Simulation summary

* tetragonal MgBeGe₂As₄ in I4̄, tetragonal: LDA calculated minimum direct band gap 0.648 eV
* monoclinic Na₃Ag₂AuF₆ in C2/m, monoclinic, (001) plane strained biaxially by +1.6%: HSE06 calculated minimum direct band gap 3.511 eV
* orthorhombic K₃Na₆As₂P in Immm, orthorhombic: r2SCAN calculated minimum direct band gap 1.349 eV
* monoclinic ordered Hf₀.₅Zr₀.₅S₁.₅Te₀.₅ in Cm, monoclinic, (100) plane strained biaxially by +1.5%: LDA (remark: doubtful: the gap is so narrow that the bands may be crossed or inverted) calculated minimum direct band gap 0.202 eV
* monoclinic ordered Sc₀.₅In₀.₂₅Al₀.₂₅N in Cm, monoclinic: evGW0@PBEsol calculated minimum direct band gap 2.853 eV
* tetragonal YGaAl₂N₄ in P4̄2m, tetragonal, lattice fixed to that of InGaAl₂N₄: r2SCAN calculated minimum direct band gap 3.319 eV
* orthorhombic Al₂NP in Pmn2₁, orthorhombic: r²SCAN0 calculated minimum direct band gap 2.027 eV
* tetragonal Sn₂PbSi₅ in P4̄2m, tetragonal, lattice fixed to that of Sn₂GeSi₅: HSE06 calculated minimum direct band gap 0.497 eV
* chalcopyrite silver aluminum telluride: HSEsol calculated minimum direct band gap 1.953 eV; vs measured: band gap = 2.27 eV
* orthorhombic hafnium germanate in Cmmm, orthorhombic, at 20 GPa: MS-B86bl calculated minimum direct band gap 2.261 eV
* triclinic CsYIn₂I₄Br₂ in P1, triclinic, uniaxial strain ε = +1% along [001]: evGW0@r²SCAN calculated minimum direct band gap 4.176 eV
* orthorhombic ordered GaP₀.₈As₀.₂ in Imm2, orthorhombic: HSE06 calculated minimum direct band gap 2.285 eV; vs measured: GaP0.8As0.2 (alloy, F-43m): smallest direct gap = 2.44 eV (polycrystal, 1e+17 carriers per cm³, 300 K, electroreflectance)
* tetragonal NaGaSe₂ in I4̄2d, tetragonal: HSE06 calculated minimum direct band gap 2.822 eV, reciprocal of the direction-averaged inverse hole effective mass 0.530 m0
* GeSiC2 in R3m, -0.5% uniaxial strain along [0001]: HSE06 calculated minimum direct band gap 2.968 eV
* tetragonal magnesium scandium selenide in I4̄2m, tetragonal: DD-r²SCANH calculated minimum direct band gap 3.789 eV; vs measured: MgSc2Se4 (Fd-3m): optical gap = 2.3 eV (a weak edge, below a stronger one near 2.8 eV, at 295 K, from a Tauc plot of absorption, on a powder)
* LiNbO2 in P63/mmc, +3% uniaxial strain along [11-20], other dimensions held: r2SCAN calculated minimum direct band gap 1.550 eV
* tetragonal Sr₃PbTe₄ in P4/mmm, tetragonal: HSE06 calculated minimum direct band gap 1.848 eV, reciprocal of the direction-averaged inverse hole effective mass 0.231 m0
* alpha-bismuth oxide: PBEsol calculated minimum direct band gap 2.404 eV; vs measured: Bi2O3 (β, tetragonal, P-421c): band gap = 2.58 eV
* MgCdSTe in Pmm2, -1.5% biaxial strain in the (001) plane: PBEsol calculated minimum direct band gap 1.009 eV
* trigonal SrCa₂F₆ in P3̄1m, trigonal, (0001) plane strained biaxially by -0.8%: HSE06 calculated minimum direct band gap 8.893 eV, E_strain 0.486 meV atom⁻¹, direction-averaged in-plane stress σ_ip (positive for tension) -0.571 GPa
* rhombohedral BeMg₂Zn₂Te₅ in R3m, rhombohedral: HSE06 calculated minimum direct band gap 2.658 eV
* tetragonal MgB₂GeN₄ in I4̄2m, tetragonal, at 16 GPa: HSE06 calculated minimum direct band gap 4.587 eV
* rhombohedral Mg₂Hg₅S₇ in R3m, rhombohedral, under +3% shear between [0001] and [11̄00]: r2SCAN calculated minimum direct band gap 0.419 eV
* monoclinic AsNO in Cc, monoclinic: GW (G₀W₀@r²SCAN) calculated minimum direct band gap 5.579 eV
* rhombohedral LaInS₂ in R3̄m, rhombohedral: r²SCAN+rVV10 calculated minimum direct band gap 2.278 eV
* zinc-blende beryllium sulfide in F4̄3m, cubic, -1.5% biaxial (111) strain at constant perpendicular cell length: GW (G₀W₀@r²SCAN) calculated minimum direct band gap 7.393 eV
* monoclinic MgCu₂In₂S₅ in Cm, monoclinic, (010) plane strained biaxially by +3%: HSE03 calculated minimum direct band gap 0.896 eV, E_strain 13.66 meV atom⁻¹, direction-averaged in-plane stress σ_ip (positive for tension) 3.260 GPa
* rhombohedral indium monotelluride in R3̄m, rhombohedral, (0001) plane strained biaxially by -2.4%: HSE06+D3(BJ) calculated minimum direct band gap 1.437 eV; vs measured: unstrained InTe (tetragonal TlSe-type, I4/mcm): band gap = 0.4 eV (77 K, scanning tunnelling spectroscopy)
* In2AlN3 in P3m1: PBEsol calculated minimum direct band gap 0.295 eV
* rhombohedral Cd₇SeTe₆ in R3m, rhombohedral: PBEsol calculated minimum direct band gap 0.404 eV
* cubic Li₃SbSe₄ in P4̄3m, cubic: HSE06 calculated minimum direct band gap 3.000 eV
* orthorhombic ordered In₀.₂Ga₀.₄Al₀.₄Sb in Imm2, orthorhombic: LDA calculated minimum direct band gap 0.532 eV